| crystal | symmetry | theory | shear elastic modulus [GPa] | Young's modulus E [GPa] | experiment |
|---|---|---|---|---|---|
| Ge3N4 | P31c | r2SCAN meta-GGA | 99 | 253 | Ge3N4 (Fd-3m): shear modulus 188 GPa (laser ultrasonics) |
| hexagonal LuIrSn | P-62m | r2SCAN meta-GGA | 51 | 137 | - |
| cubic BiNiSe | P2$_{1}$3 | r²SCAN+rVV10 | 48 | 124 | - |
| tetragonal AgMg$_{2}$AlSe$_{4}$ | I-42m | r2SCAN meta-GGA | 18 | 48 | - |